Computed values

## ScHfAuZn (P4mm)
GGA-PBEsol results
formation energy: -0.47 eV/atom

## RbMgTlF4 (I4mm), biaxially strained by -2.4% in the (001) plane
HSE results
computed band gap: 5.16 eV

## ZrRu2In (Fm-3m)
PET-OMat-S (machine-learned potential) results
longitudinal speed of sound in a polycrystal: 5.178 km/s
transverse speed of sound in a polycrystal: 2.700 km/s
elastic Debye temperature: 349.2 K

## Li5InO4 (P2/m)
HSE results
lattice constant a: 5.212 Å
lattice constant b: 3.232 Å
lattice constant c: 5.407 Å
density: 3.895 g/cm³
mean distance to the nearest neighbour: 1.943 Å
β of the conventional cell: 92.14 °

## LaYMo2N6 (Pm)
revTPSS results
remark: doubtful: it includes the strain energy of another functional's geometry
energy of mixing from YMoN3 and LaMoN3 in the P21/m structure: 16.71 meV/atom

## dimolybdenum nitride (Mo2N) (P-31m)
r²SCAN results
volume: 12.2 Å³/atom
measured: Mo2N (I41/amd): volume = 11.76 Å³/atom (diffraction)

## Rb2Ca2SbBi (P4mm), +3% uniaxial strain along [100], other dimensions held
r²SCAN results
lowest optical phonon at the zone centre (negative if imaginary): 39.19 cm⁻¹
mean electronic relative permittivity: 5.773
long-wavelength refractive index (mean over directions): 2.403

## BeCd3ZnTe5 (R3m)
PET-OMat-S (machine-learned potential) results
elastic constant C44: 15.39 GPa
Poisson's ratio (Hill average): 0.314
longitudinal speed of sound in a polycrystal: 3.328 km/s
transverse speed of sound in a polycrystal: 1.733 km/s
elastic Debye temperature: 181.6 K